crystal; symmetry; case; theory; average volume per atom [Å3/atom]; expt.
InGaN₂; I4̄2d; (001) in-plane biaxial strain of -0.5%; CHGNet 0.3.0 (machine-learned potential); 13.7; -
AlCl₃; R3̄; P = 3 GPa; MACE-MPA-0+D3(BJ) (machine-learned potential); 20.3; AlCl3 (C2/m) at ambient pressure: volume = 22.09 Å³/atom (diffraction)
Na5F4Br; I4/m; -; LDA; 14.3; -
Hg₂Mg₄S₃Se₃; P3m1; -; SOGGA; 25.0; -
In₄Al₂N₃P₃; C222; -; r2SCAN; 18.2; -
HfNbRuZn; I4/mmm; -; r2SCAN+SOC; 16.6; -
Cs₂SiAsP; Ima2; -; HSE06; 35.1; -
Sn₂InN; R3̄m; -; HSE12s; 20.6; -
MgNiGa; I4mm; -; LDA; 13.9; -
NbWTiC₃; Cm; -; PET-OMAD-S (machine-learned potential); 10.7; -
Ga₂SeS; P2/m; -; HSE06+D3; 23.5; -
SrTiSb; I4/mmm; (110) in-plane biaxial strain of +1%; HSE06; 28.1; -